Computed values

According to mBJ, ordered Cs0.75Rb0.25Pb in No. 31 has a calculated band gap in mBJ of 1.22 eV.
At the mBJ level, half-Heusler SnIrTa shows a calculated band gap in mBJ of 1.11 eV. Experiment gives it an optical gap of 2.4 eV (diffuse reflectance).
According to mBJ, ordered BaMg1.5Cd0.5Sb2 in No. 21 has a calculated band gap in mBJ of 0.62 eV.
At the mBJ level, Hg3Te2At2 in No. 199 shows a calculated band gap in mBJ of 1.83 eV.
According to mBJ, BaAu2SnS4 in C2221 has a calculated band gap in mBJ of 1.23 eV.
At the mBJ level, BiCaK in No. 62 shows a calculated band gap in mBJ of 1.88 eV.
At the mBJ level, SnIn2MgSb4 in No. 82 shows a calculated band gap in mBJ of 0.42 eV.
At the mBJ level, Zr2PbSrS6 in No. 26 shows a calculated band gap in mBJ of 1.40 eV.